As measured, TbCrO4 (I41/amd) has a volume of 13.48 Å³/atom (diffraction). We ran r2SCAN+U on terbium chromate(V) (TbCrO4) (space group I4122, no. 98) and found that its volume is 13.3 Å³/atom.

When C2PTa3 (space group P63/mmc, no. 194) is calculated with r²SCAN, the resistivity times mean free path along worst axis is 19.4 ×10⁻¹⁶ Ω m².

When ordered Mg0.5Hg0.5S (space group R3m, no. 160) is calculated with r²SCAN, the gap slope with pressure is 38.9 meV/GPa, the theoretical gap slope with log volume is -2.29 eV, the theoretical least direct gap slope with log volume is -2.29 eV and the hydrostatic bulk modulus is 58.8 GPa.

We ran r2SCAN+U on Na5Np3O12 (space group P-62m, no. 189) and found that its electrons per atom (filled shells, Np 6d) is 1.7, its band centre from the Fermi level (filled shells, Np 6d) is -4.20 eV, its electrons per atom (filled shells, Np 5f) is 3.6, its band centre from the Fermi level (filled shells, Np 5f) is -2.41 eV, its electrons per atom (filled shells, O 2p) is 4.6 and its band centre from the Fermi level (filled shells, O 2p) is -3.04 eV.